Simulation summary

| compound | space group | system | functional | remark | result | experimental value |
|---|---|---|---|---|---|---|
| GeSi₃Tb₄ | Pmm2 | (001) slab | r2SCAN | - | surface energy 1.0 J/m² | - |
| Ag₃Mg₅ | I4/mcm | - | PBEsol | - | density 4.85 g/cm³; energy above competing phases 14 meV/atom; states at Fermi level 0.19 per eV per atom | - |
| Al₆BiIn₁₇O₃₆ | P1 | - | r2SCAN | - | volume 12 Å³ per atom | - |
| Ag₈B₈HgO₃₂Zn₁₅ | I4̄ | - | r²SCANh | - | theoretical band gap with spin-orbit coupling 1.64 eV; density 6.56 g/cm³; energy above competing phases 51 meV/atom | - |
| Ag₃RbTb₂Te₅ | Cmcm | (010) slab | r²SCAN+rVV10 | - | surface energy 0.4 J/m² | - |
| cubic STO | Pm3̄m | copper interstitial defect (Cuᵢ) | the study of a defect (r²SCAN, against HSE06's band edges) | - | defect's formation energy in mid-gap, under the growth that favours it 2.52 eV; interstitial's formation energy in mid-gap, from its element 2.52 eV | - |
| Al₃Au₂Y | C2/m | - | r2SCAN | - | volume 19 Å³ per atom | - |
| Er2TeS2 | Pnma | - | HSE06 | 4f levels left out | theoretical band gap 0.6 eV | - |
| zinc gallate (ZnGa₂O₄) | R3̄ | - | r2SCAN | - | bulk modulus 134 GPa | ZnGa2O4 (spinel, Fd-3m): bulk modulus = 233 GPa |
| Mo₁₀Na₆O₃₃ | P1̄ | - | r2SCAN | - | density 4.00 g/cm³; energy above competing phases 17 meV/atom; cohesive energy 5.34 eV/atom | - |
| Al₆Fe₆Zr | Immm | - | r2SCAN | - | net magnetic moment 0.9 μB per atom | - |
| Cr₇Mn₁₆O₃₂Pt | P1̄ | - | HSE06 | - | volume 11 Å³ per atom | - |
| Hf₃O₈Zr | P1̄ | (112̄) slab | r2SCAN | - | semilocal electron affinity 2.75 eV; semilocal ionisation energy 7.18 eV | - |
| spinel Cr₂CuSe₄ | - | (111) slab | r2SCAN | - | work function 4.8 eV | - |
| Pd4AuCd3 | Pmmm | (112) surface | r2SCAN | - | work function 4.6 eV | - |
| magnesium orthovanadate (Mg₃V₂O₈) | Cmce | ruthenium-for-vanadium substitution (Ru_V) | r²SCAN, against HSE06's band edges | - | defect's donor level, below the conduction-band bottom 2.27 eV; defect's acceptor level, above the valence-band top 3.80 eV; defect's deepest level, from the nearer band edge 2.27 eV; peak of the defect's emission 1.81 eV; defect's classical barrier to capture 0.93 eV | - |
| MgO₅Zn₄ | P3m1 | - | HSE06 | - | theoretical least direct gap 2.72 eV | Zn0.8Mg0.2O (alloy, Fm-3m): smallest direct gap = 4.73 eV (film, abstract says band gap) |
| MnNi₇ | Fm3̄m | (331) slab | r2SCAN | - | surface energy 2.4 J/m² | - |
| Ge₄Sc₂Zr₃ | P4₁2₁2 | (210) slab | r2SCAN | - | surface energy 1.6 J/m² | - |
| AsInTeZn | R3m | - | r²SCAN+rVV10 | - | flatness of the equilibrium shape 1; mean surface energy of the equilibrium shape 0.58 J/m²; sphericity of the equilibrium shape 0.91 | - |
| Zn3Te2Se | Cc | (101) surface | r2SCAN | - | surface energy 0.3 J/m² | - |
| Cu₂La₂Sn | P4/mbm | (201) slab | r2SCAN | - | work function 3.3 eV | - |
| K₂S₇Sb₄ | C2/c | neutral sulfur vacancy (V_S), sulfur chemical potential at its upper limit | r2SCAN | - | formation energy 1.4 eV | - |
| In₂Ir₂Mg₃ | R3̄m | neutral magnesium vacancy (V_Mg) | r2SCAN | - | change of the net moment by a vacancy 0.00 μB | - |
| S₃Y₄ | Cmmm | - | r2SCAN | - | formation energy -1.9 eV per atom | - |
| luzonite Ga3AlAs4 | P-43m | - | derived from a search for surface states (r²SCAN+rVV10) | - | share of the crystal's semilocal gap that the face keeps 88 % | - |
| KPt2Se3 | R-3m | - | r²SCAN+rVV10 | - | shear modulus 17 GPa; Young's modulus 45 GPa | - |
| perovskite CaZrS3 | Pnma | - | HSE06 | - | theoretical least direct gap 2.03 eV | - |
| hcp hafnium | P6₃/mmc | - | r²SCAN with the RPA's correction | - | mean energy of a set of vacancies with the RPA's correction 2.55 eV | - |
| CoIr2 | Immm | (110) surface | r2SCAN | - | surface energy 2.3 J/m² | - |
| Ti4N5 | I4/m | - | r2SCAN | - | elongation of the equilibrium shape 1.02; flatness of the equilibrium shape 1; share of the equilibrium shape on its main form of face 52 %; mean surface energy of the equilibrium shape 1.33 J/m²; formation energy of a 5 nm particle -1.606 eV per atom; sphericity of the equilibrium shape 0.85 | - |
| O₆Rh₂U | P4₂/mnm | (110) slab | r2SCAN | - | ionization potential 5.6 eV | - |